formula  space group  case  expt.  functional  remark  result
cubic double perovskite strontium aluminum niobate  -  -  -  HSE06+BSE  -  binding energy of the lowest direct exciton 0.756 eV; refractive index at 589 nm with excitons 2.207
Si2GeSn  Pmm2  -  -  rev-vdW-DF2  -  density of states within about 0.2 eV of the Fermi level 0.103 states/eV per atom
AlCuNi2  I4/mmm  -  -  PET-OMat-S (machine-learned potential)  -  volume 11.5 Å³/atom
Cu2W  P6/mmm  on the lattice of TiCu2  -  MACE-MPA-0 (machine-learned potential)  without LO-TO splitting  top optical phonon 237 cm-1
AuCa2P  R3m  -  -  MS2  -  mean electron mass 0.45 m_e
ScIn2AlN4  P2/m  -  -  TASK  -  hole mass (harmonic mean over directions) 0.471 m_e
RhMn4Ta  F-43m  -  -  DFT-PBEsol  -  lowest optical phonon at the zone centre (negative if imaginary) 116.4 cm⁻¹
Zr2PS2  C2/m  -  -  r2SCAN+D3(BJ)  -  lattice constant a 6.360 Å; lattice constant b 3.674 Å; lattice constant c 9.155 Å; density 4.429 g/cm³; mean distance to the nearest neighbour 2.577 Å; mean distance from S to its 3 nearest neighbours 2.563 Å
TiRh2In  P4/mmm  -  -  HSEsol  -  density of states within about 0.2 eV of the Fermi level 0.398 states/eV per atom; mean Fermi velocity 5.034 10⁵ m/s
WC-type molybdenum mononitride  -  +0.75% shear strain between [1-100] and [11-20]  -  DFT-PBEsol  -  lowest optical phonon at the zone centre (negative if imaginary) 507.0 cm⁻¹
Zn5Cd2BeSe8  R3m  -  -  DFT-PBEsol  -  elastic constant C13 39.76 GPa; elastic constant C33 118.8 GPa; elastic constant C44 21.28 GPa; Poisson's ratio (Hill average) 0.323; longitudinal speed of sound in a polycrystal 4.196 km/s; transverse speed of sound in a polycrystal 2.146 km/s
Al2CuAgS4  I-42m  -  -  PET-OMat-S+D3(BJ) (machine-learned potential)  without LO-TO splitting  top optical phonon 458 cm-1
B2Ga2Al3As7  R3m  -  -  hybrid DFT (HSE06)  -  theoretical band gap 0.99 eV
AlGa2PAs2  I-4m2  -  -  DD-r2SCANH  -  theoretical band gap 2.19 eV
GaHfCo2  P4/mmm  +3% biaxial strain in the (001) plane  -  DFT (r2SCAN)  doubtful  lowest optical phonon at the zone centre (negative if imaginary) 114.3 cm⁻¹
orthorhombic yttrium indium oxide  -  +3% biaxial strain in the (001) plane  unstrained YInO3 (P63cm): band gap 3.8 eV (powder, diffuse reflectance edge)  hybrid DFT (HSE06)  -  theoretical band gap 4.04 eV
CuIrTa  Cmcm  -  -  hybrid DFT (HSE06)  -  elastic Debye temperature 333.9 K
Mo2ZrHfGe2  I4mm  -  -  HISS  -  density of states within about 0.2 eV of the Fermi level 0.391 states/eV per atom
Zn2CdS3  I-4m2  -  -  SCAN  -  mean electron mass 0.18 m_e
FeIr2Rh  I-4m2  at 6 GPa  -  LAK  -  net moment 0.94 μB/atom
VCuAuAgTe4  P222  -  -  DFT (LDA)  -  volume 26.6 Å³/atom
WMo2Se2Te4  P3m1  +2% biaxial strain in the (0001) plane, other dimensions held  -  SCAN+rVV10  -  mean in-plane stress, positive in tension 3.264 GPa
1T-vanadium diselenide  -  +4.5% shear strain between [1-100] and [11-20]  -  rVV10  without LO-TO splitting  top optical phonon 308 cm-1
Ag2TeS  Cmc21  -  -  hybrid DFT (HSE06)  without LO-TO splitting  top optical phonon 311 cm-1